Simulation summary

formula  space group  system  functional  remark  result  experimental value
Rh6SnSb  #225  -  HSE06  doubtful: it includes the strain energy of another functional's geometry  E_f -0.43 eV per atom  -
Ba2CN2Cl2  C2/m  -  SG4  doubtful  directionally averaged hole effective mass (harmonic mean) 5.249 m_0  -
zinc-blende boron arsenide  -  -1% uniaxial strain along [001]  GW (G0W0@PBEsol)  -  calculated direct band gap 3.992 eV  unstrained BAs (F-43m): smallest direct gap 4.12 eV (298 K, ellipsometry)
TaZn  #123  -  r2SCAN  -  room-temperature resistivity 10.8 μΩ cm  -
Mg3AgGa2Al3  P-62m  -  vdW-DF3-opt1  -  E_f -0.15 eV per atom  -
ZrMo2Se8  C2/m  -  rVV10  -  minimum optical phonon frequency ω_min at the Γ point (imaginary modes negative) -58.32 cm^-1  -
SrAg2SiS4  #23  -  PBEsol  -  ρ 4.513 g/cm^3; avg. NN distance rNN 2.342 Å; cell parameter a 6.666 Å; lattice parameter b 6.705 Å; lattice constant c 7.569 Å; avg. NN distance at the Si site (4 neighbors) 2.135 Å  SrAg2SiS4 (tetragonal, I-42m): density 4.379 g/cm³ (X-ray density)
Al2PtPd  #123  -  PET-OMat-S (machine-learned potential)  -  isotropic shear modulus μ (Hill approximation) 44.50 GPa; polycrystalline Young's modulus (Hill) 122.3 GPa; C11 187.2 GPa; C12 153.1 GPa; C13 147.1 GPa; C33 193.7 GPa  -
ordered In0.5Ga2.5BSb4  #160  -2% uniaxial strain along [11-20]  PBEsol  without LO-TO splitting  ω_max(Γ) 539 cm^-1  -
RhIn2  Cmc21  -  MACE-MPA-0 (machine-learned potential)  -  B0 73 GPa  -
BAl3Sb4  R3m  at 0.5 GPa  r2SCAN  -  average volume per atom 26.5 Å³ per atom  -
Hg3TeS2  #5  -  PBEsol  -  electron effective mass m* 0.57 m_0  -
TiTaN2  Pmmn  -  OFR2  doubtful: it includes the strain energy of another functional's geometry  E_f -1.60 eV per atom  -
NbTaW2Si2  Fmm2  on the lattice of HfTaW2Si2  PET-OMat-S (machine-learned potential)  without LO-TO splitting  ω_max(Γ) 442 cm^-1  -
BaMg2As2O8  #148  at 1.5 GPa  r2SCAN  -  average volume per atom 12.7 Å³ per atom  -
SrMgCdSn2  #22  -  PET-MAD-S 1.6 (machine-learned potential)  -  average volume per atom 28.0 Å³ per atom  -
Ta2Zr2MoP5  #187  -  r2SCAN  -  DOS within ~0.2 eV of EF 0.589 states/eV per atom  -
HfCuGa2  #123  -  r2SCAN  -  average volume per atom 15.6 Å³ per atom  -
ordered NaInS1.5Se0.5  #5  on the lattice of Ag2In2S3Se  MS0  -  calculated direct band gap 2.756 eV  unstrained NaInS1.5Se0.5 (alloy, R-3m): band gap 2.89 eV (optical reflectance)
Sc2PBi  #194  +1% biaxial strain in the (11-20) plane  HSE06  -  minimum optical phonon frequency ω_min at the Γ point (imaginary modes negative) 58.28 cm^-1  -
PtHgF6  R-3  -  r2SCAN  -  ρ 7.485 g/cm^3; avg. NN distance rNN 1.989 Å; cell parameter a 5.127 Å; lattice constant c 14.90 Å; avg. NN distance at the Pt site (6 neighbors) 1.943 Å  density 7.55 g/cm³ (LiSbF6 type, powder), a = 5.13, c = 14.81 Å (LiSbF6 type, powder)
BaCdAu2Zn  F222  -  r2SCAN  -  average volume per atom 24.4 Å³ per atom  -
TiAg2In  #10  -  PBEsol  -  calculated band gap 0.00 eV  -
TlSbF4  #5  +2% biaxial strain in the (001) plane  r2SCAN  -  average volume per atom 19.9 Å³ per atom  unstrained TlSbF4 (P21/c): volume 18.04 Å³/atom (diffraction)
LuTeF  #166  -  DSH  -  calculated direct band gap 2.015 eV  -
BaSrSn  #216  -  PET-OMat-S (machine-learned potential)  -  E_f -0.58 eV per atom  -
D019 WCo3  #194  -3% uniaxial strain along [0001]  PBEsol  -  magnetic moment per atom 0.12 Bohr magnetons per atom  -
L11 CuNi  R-3m  -  LDA  -  average volume per atom 10.4 Å³ per atom  -
LiNi2P2  I4/mmm  -  PBEsol  -  cell parameter a 3.728 Å; lattice constant c 9.092 Å; ρ 4.895 g/cm^3; avg. NN distance rNN 2.318 Å  a = 3.764, c = 9.202 Å (diffraction)
GeSi7  P3m1  -  r2SCAN  without LO-TO splitting  ω_max(Γ) 506 cm^-1  -
CaRhAs  #187  -  PBEsol  -  minimum optical phonon frequency ω_min at the Γ point (imaginary modes negative) 122.8 cm^-1  -
Sr2SbBr  #141  -  LDA  -  B0 32 GPa  -